DFT results

- tetragonal Ga2HgTi in P4/mmm, No. 123: r2SCAN meta-GGA mean atomic volume 16.9 Å³ per atom
- Na5WSbSe8 in Pnc2: r2SCAN+rVV10 mean atomic volume 27.1 Å³ per atom
- triclinic Mn8Ca7Si17O48 in P1, No. 1: r2SCAN+U mean atomic volume 11.7 Å³ per atom
- tetragonal Re2NbTa2 in I4/mmm, No. 139: r2SCAN meta-GGA mean atomic volume 16.6 Å³ per atom
- Sr3V2O8 in R-3: r2SCAN meta-GGA mean atomic volume 14.1 Å³ per atom; vs observed: Sr3V2O8 (R-3m): volume 14.10 Å³/atom (diffraction)
- monoclinic MgLiNaSiTe4 in P21/m, No. 11: HSE06 hybrid DFT mean atomic volume 33.3 Å³ per atom
- cubic Mo2Hf in Fd-3m, No. 227: r2SCAN meta-GGA mean atomic volume 17.9 Å³ per atom; vs observed: volume 17.97 Å³/atom (diffraction)
- Li2Si2O5 in Pbcm: r2SCAN meta-GGA mean atomic volume 11.6 Å³ per atom; vs observed: Li2Si2O5 (Ccc2): volume 11.23 Å³/atom (293 K, diffraction)
- Ge2W8Se13S16 in P-1: r2SCAN+rVV10 mean atomic volume 22.0 Å³ per atom
- tetragonal Ti3Mg2O2N3 in I4/mmm, No. 139: r2SCAN meta-GGA mean atomic volume 9.5 Å³ per atom
- monoclinic Zr2Sc5CsTe12 in C2/m, No. 12: r2SCAN+rVV10 mean atomic volume 35.1 Å³ per atom
- orthorhombic Tl2PdK2 in Cmce, No. 64: optB86b-vdW mean atomic volume 32.9 Å³ per atom
- hexagonal Zr8ScO9 in P-6, No. 174: r2SCAN meta-GGA mean atomic volume 12.8 Å³ per atom
- cubic GaFe4S8 in F-43m, No. 216: r2SCAN+rVV10 mean atomic volume 16.6 Å³ per atom
- triclinic W2La2O9 in P-1, No. 2: r2SCAN meta-GGA mean atomic volume 13.5 Å³ per atom; vs observed: volume 13.37 Å³/atom (293 K, diffraction)
- CaBe2N2 in I4/mcm: r2SCANh mean atomic volume 10.6 Å³ per atom